According to HSEsol, zinc-blende InAs in F4̄3m, #216 has a theoretical band gap of 0.32 eV. Experimentally, it has a band gap of 0.35 eV (zincblende, 300 K).
According to PET-OMat-S (machine-learned potential), Na3As-type Li₃P (+2% (0001) biaxial strain) has a volume of 15.2 Å³ per atom. In the lab, unstrained Li3P (P63/mmc) shows a volume of 14.63 Å³/atom (167 K, diffraction).